Computed values

Formula, Space group, Case, experimental value, Functional, Remark, Result
Zn4ZrSb2As2, P4/mmm, -3% biaxial strain in the (001) plane, -, DFT-PBE, -, "density of states within about 0.2 eV of the Fermi level 0.364 states/eV per atom; mean in-plane stress, positive in tension -3.634 GPa"
Mg2CdZnO4, P3m1, P3m1 order with 40% unlike pairs, -, DFT-PBE, -, volume 13 Å³/atom
rhombohedral La2Au4AgGa, R-3m, -, -, MACE-MPA-0 (machine-learned potential), -, elastic constant C11 68.92 GPa; elastic constant C12 70.22 GPa; elastic constant C13 54.78 GPa; elastic constant C33 102.7 GPa; elastic constant C44 0.44 GPa
orthorhombic Ba2SiO4, Pnma, at 1.5 GPa, Ba2SiO4 (Pnma) at ambient pressure: volume 15.84 Å³/atom (diffraction), PET-OMAD-S (machine-learned potential), -, volume 15 Å³/atom
NiFe, P4/mmm, -, "NiFe (alloy, Fm-3m): saturation moment per atom 1.64 μB (magnetic induction)", DFT-PBE, -, magnetic moment 1.6 μB/atom
orthorhombic HgBe3S2Se2, Pmm2, biaxially strained by -2% in the (010) plane, -, HSE06@PBE, -, calculated band gap 2.3 eV
cubic WO3, -, biaxially strained by +2.4% in the (001) plane, -, DFT (LDA), -, lowest optical phonon at the zone centre (negative if imaginary) -366.1 cm⁻¹
rhombohedral CdSiN2, R3m, -, -, PET-OMat-S (machine-learned potential), -, volume 13 Å³/atom
monoclinic SnGeSi2O8, C2, -, -, SevenNet-0 (machine-learned potential), -, shear modulus (Hill average) 23.84 GPa; Young's modulus (Hill average) 49.24 GPa
orthorhombic VNbO4, Pmmm, biaxially strained by +0.5% in the (001) plane, -, SevenNet-l3i5 (machine-learned potential), -, volume 12 Å³/atom
orthorhombic Cd2HgS3, Imm2, biaxially strained by -0.75% in the (001) plane, -, DFT-PBEsol, -, lattice constant a 4.104 Å; lattice constant b 12.30 Å; lattice constant c 5.900 Å; density 5.818 g/cm³; mean distance to the nearest neighbour 2.522 Å; shortest distance from Cd to its first shell of neighbours 2.518 Å
monoclinic Sn2Zn3SSe4, Cm, -, -, MACE-MPA-0 (machine-learned potential), -, formation energy -0.4 eV/atom
rock-salt AgBr, Fm-3m, -1% biaxial strain in the (111) plane, "unstrained AgBr (bromyrite, Fm-3m): density 6.473 g/cm³ (298 K); unstrained AgBr (cubic, Fm-3m): a = 5.78 Å", DFT-PBEsol, -, lattice constant a 5.666 Å; density 6.859 g/cm³; mean distance to the nearest neighbour 2.833 Å; shortest distance from Ag to its first shell of neighbours 2.833 Å; longest distance from Ag to its first shell of neighbours 2.833 Å; strain normal to the (111) plane 1.549 %
monoclinic ZnCdSn2O6, Cm, -, -, PW91, doubtful: it includes the strain energy of another functional's geometry, formation energy -1.4 eV/atom
AgBiSbI, R3m, -, -, r2SCAN+D4, without LO-TO splitting, highest zone-center phonon 158 cm-1
rhombohedral CrZrCN, R3m, biaxially strained by -0.5% in the (0001) plane, -, DFT-PBEsol, not the ground state, lattice constant a 3.127 Å; lattice constant c 14.64 Å; density 6.800 g/cm³; mean distance to the nearest neighbour 2.130 Å; shortest distance from C to its first shell of neighbours 2.070 Å; longest distance from C to its first shell of neighbours 2.278 Å